First-principles data

## Ag2CdSiS4 [Pmn21], +1.2% biaxial strain in the (010) plane
r2SCAN+D3(BJ)+SOC results
computed band gap: 1.54 eV
experimental value: unstrained Ag2CdSiS4 (Pmn21): band gap 2.56 eV (powder, diffuse reflectance)

## CsNaCdS2 [#156]
r2SCAN meta-GGA results
remark: doubtful
hole eff. mass (directional harmonic avg.): 1.062 mₑ

## PtCo2Cu3 [P-6m2]
PBEsol+SOC results
magnetic moment per atom: 0.57 μB per atom

## CaMgAg4Se8 [#82]
DFT-LDA results
formation energy per atom: -0.37 eV atom⁻¹

## K2LiIrBr6 [#164]
DFT (PBEsol) results
remark: without LO-TO splitting
ω_max(Γ): 274 cm^-1

## MgScCo2Ni2 [Imm2]
DFT (PBEsol) results
magnetic moment per atom: 0.37 μB per atom

## YPd2As2 [#164]
PET-OMat-S (machine-learned potential) results
remark: without LO-TO splitting
ω_max(Γ): 202 cm^-1

## ScAl5N6 [P-4m2]
BLYP results
remark: doubtful: it includes the strain energy of another functional's geometry
formation energy per atom: -1.51 eV atom⁻¹

## Y2Au2Ga [#65]
WC results
density of states N(E) averaged over approximately EF ± 0.2 eV: 0.621 states/eV per atom

## Ti2Ru3P2 [#160]
r2SCAN-L results
computed min. direct gap: 0.798 eV

## GdYO2F2 [C2/m]
BEEF-vdW results
remark: doubtful: it includes the strain energy of another functional's geometry
alloy formation enthalpy from the R-3m parent compounds GdOF and YOF: 2.118 meV per atom

## CuPt-ordered In0.5Al0.5P [#160], +1% uniaxial strain along [0001]
DFT (PBEsol) results
strain energy Es: 0.848 meV per atom
uniaxial normal stress (compression negative): 1.250 GPa